Simulation summary

| Crystal | Space group | System | Theory | Remark | Highest-frequency Γ mode without LO–TO splitting [cm-1] | experiment |
|---|---|---|---|---|---|---|
| ZrGeSb | P4/nmm | +2% strain along [001], no Poisson relaxation | DFT (r2SCAN) | without LO-TO splitting | 203 | - |
| stannite silver zinc tin sulfide | - | - | DFT (r2SCAN) | without LO-TO splitting | 338 | - |
| SrCuSn | P6₃/mmc | cell parameters taken from SrCuGe | DFT-PBEsol | without LO-TO splitting | 285 | - |
| chalcopyrite copper gallium telluride | I4̄2d | +3% strain along [110], no Poisson relaxation | DFT-PBEsol | without LO-TO splitting | 199 | - |
| TiRh4Zn2Al | P4/mmm | - | DFT-PBEsol | without LO-TO splitting | 328 | - |
| Ca₄H₆BrCl | C2/m | under biaxial strain of +1.5% in the (010) plane | DFT-PBEsol | without LO-TO splitting | 1108 | - |
| SnGe5C2 | R3m | - | PET-OMAD-S (machine-learned potential) | without LO-TO splitting | 810 | - |
| silver arsenate | R3c | - | DFT-PBEsol | without LO-TO splitting | 754 | - |
| Mo₂RuNi | I4/mmm | - | DFT-PBEsol | without LO-TO splitting | 244 | - |
| cubic perovskite strontium ferrate(IV) | - | - | PET-OMat-S (machine-learned potential) | without LO-TO splitting | 522 | highest zone-centre phonon = 559 cm⁻¹ (cubic perovskite, 300 K, far-infrared ellipsometry) |
| AuZn₂Ga | P4/mmm | - | PET-MAD-S 1.6 (machine-learned potential) | without LO-TO splitting | 224 | - |
| BiNbO4 | C2/c | -1% biaxial strain in the (001) plane | MACE-MPA-0 (machine-learned potential) | without LO-TO splitting | 713 | unstrained BiNbO4 (Pnna): highest zone-centre phonon = 894 cm⁻¹ (powder, Raman scattering at room temperature) |